Within r²SCAN+rVV10, CdInGaTe4 (space group I-4) is found to have a D$_{calc}$ of 5.74 g/cc, an energy above the lowest-energy combination of other phases of -3 meV per atom and a cohesive energy E$_{c}$ of 2.89 eV atom⁻¹.

Within r²SCAN, YRuZnH$_{6}$ (space group No. 216) (remark: the magnetic order is undecided) is found to have a magnetic moment of 0.00 μB/atom.

Within HSE06, CuBeBSe$_{3}$ (space group No. 21) (spin-restricted) is found to have an average volume per atom of 17.1 A^3/atom.

Li$_{2}$AgF$_{4}$ (space group No. 14) was studied in r²SCAN, where its max. atomic moment equals 0.50 Bohr magnetons, its magnetisation μ$_{0M}$ equals 0.00 T and its magnetic energy difference ΔE = E$_{other}$ − E$_{FM}$ (lowest-energy other order) equals -64.1 meV per magnetic atom.

Within r²SCAN, thallium aluminum sulfate (space group No. 164) is found to have a magnetic moment of 0.00 μB/atom.

Within r²SCAN, CsAgCl$_{2}$ (space group No. 15) is found to have a formation enthalpy of -1.46 eV atom⁻¹.

CsNdTe$_{2}$ (space group No. 166) was studied in HSE06 (remark: 4f levels left out), where its computed direct band gap equals 2.60 eV.

Within r²SCAN, Hf6W2C7 (space group P-3m1) is found to have a magnetic moment of 0.00 μB/atom.

RhNb$_{3}$S$_{6}$ (space group No. 182) was studied in r²SCAN, where its D$_{calc}$ equals 5.46 g/cc, its cohesive energy E$_{c}$ equals 5.44 eV atom⁻¹ and its DOS at the Fermi level equals 0.293 per eV per atom.

Within rev-vdW-DF2, Ga$_{2}$ZrI$_{6}$ (space group No. 162) (remark: the crystal is unstable) is found to have a reaction energy for release of solid iodine of 0.63 eV per I atom.

Ti$_{4}$TaNb$_{2}$Hg (space group No. 139) was studied in r²SCAN, where its D$_{calc}$ equals 9.03 g/cc, its energy above the lowest-energy combination of other phases equals 122 meV per atom, its cohesive energy E$_{c}$ equals 4.95 eV atom⁻¹ and its DOS at the Fermi level equals 1.30 per eV per atom.

KAs$_{4}$O$_{6}$(N$_{3}$) (space group No. 191) (gap: HSE06, wavelength: 589, thickness: 500) was studied in an independent-particle absorption spectrum (r²SCAN+rVV10, shifted to HSE06's gap), where its computed absorption onset offset E$_{onset}$ − E$_{g}$ equals 0.28 eV, its polarization-dependent absorption edge shift equals 1.00 eV, its optical absorption coefficient α at 589 nm equals 0.00 per μm, its theoretical maximum solar cell efficiency for a film 500 nm thick equals 0.0 %, its 589 nm refractive index equals 1.95 and its birefringence at 589 nm equals 0.149.

Within r²SCAN+rVV10, MgMn$_{2}$P$_{2}$ (space group No. 11) is found to have a D$_{calc}$ of 3.64 g/cc, an energy above the lowest-energy combination of other phases of 81 meV per atom and a cohesive energy E$_{c}$ of 3.75 eV atom⁻¹.

PtRh$_{2}$O$_{4}$ (space group No. 164) was studied in r²SCAN, where its formation enthalpy equals -0.72 eV atom⁻¹.

Within r²SCAN+U, sodium ferrite (space group No. 122) is found to have a D$_{calc}$ of 3.42 g/cc. In experiments on NaFeO2 (phase not stated), the density is 4.05 g/cm³.

antimony trioxide (space group No. 40) was studied in r²SCAN+rVV10, where its average volume per atom equals 18.1 A^3/atom. Experiment gives Sb2O3 (Fd-3m) a volume of 17.10 Å³/atom (diffraction).

NaAlTe$_{2}$ (space group No. 115) was studied in r²SCAN, where its formation enthalpy equals -0.78 eV atom⁻¹.

PdTa2Se6 (space group C2/m) was studied in GGA-PBE, where its D$_{calc}$ equals 6.75 g/cc, its energy above the lowest-energy combination of other phases equals -16 meV per atom, its cohesive energy E$_{c}$ equals 4.67 eV atom⁻¹ and its DOS at the Fermi level equals 0.16 per eV per atom.

Within r²SCAN, ScFe2 (space group I4/mmm) is found to have an average volume per atom of 15.6 A^3/atom. When ScFe2 (Fd-3m) is measured, the volume is 14.53 Å³/atom (diffraction).

Within r²SCAN+U, SrMnRhO$_{6}$ (space group No. 149) is found to have an average volume per atom of 13.2 A^3/atom.

Within a learned potential, which relaxed it where DFT didn't, KAlTiO4 (space group Cmc21) is found to have a MLFF-relaxed volume of 10.77 A^3/atom, a formation energy of the structure optimised solely with a machine-learnt potential of -2.897 eV atom⁻¹ and an energy above hull (E$_{hull}$) from relaxation with only a machine learning interatomic potential of 221 meV per atom.

IrPSe (space group No. 29) was studied in evGW0, where its computed energy gap equals 1.82 eV.

tavorite-type basic ferric sulfate (space group No. 15) was studied in r²SCAN+U, where its formation enthalpy equals -1.54 eV atom⁻¹.

TiMnB (space group P-62m) was studied in r²SCAN, where its D$_{calc}$ equals 5.79 g/cc, its energy above the lowest-energy combination of other phases equals 46 meV per atom, its cohesive energy E$_{c}$ equals 5.28 eV atom⁻¹ and its DOS at the Fermi level equals 0.37 per eV per atom.

(POCl$_{3}$)(Cl$_{2}$) (space group No. 160) was studied in r²SCAN+D4, where its computed direct band gap equals 3.26 eV.

Within r²SCAN, V$_{5}$C$_{2}$N$_{3}$ (space group No. 139) (spin-restricted) is found to have a D$_{calc}$ of 6.09 g/cc, a cohesive energy E$_{c}$ of 6.21 eV atom⁻¹ and a DOS at the Fermi level of 0.61 per eV per atom.

calcite-type gallium borate was studied in r²SCAN, where its formation enthalpy equals -2.34 eV atom⁻¹.

Within GGA-PBE, Ni3CoMn4Te4 (space group P-43m) is found to have a formation enthalpy of -0.08 eV atom⁻¹.

Ir$_{2}$SbAsTe$_{2}$ (space group No. 4) was studied in HSE06, where its computed energy gap equals 1.15 eV.

Within r²SCAN+U, TbGaWO$_{6}$ (space group No. 4) (spin-restricted) (remark: 4f levels left out) is found to have a computed direct band gap of 3.94 eV.

KSi$_{2}$As$_{2}$ (space group No. 12) was studied in r²SCAN, where its D$_{calc}$ equals 3.28 g/cc, its energy above the lowest-energy combination of other phases equals 13 meV per atom and its cohesive energy E$_{c}$ equals 3.55 eV atom⁻¹.

Within r²SCAN+U, CrVCl4 (space group P2/m) is found to have a formation enthalpy of -1.44 eV atom⁻¹.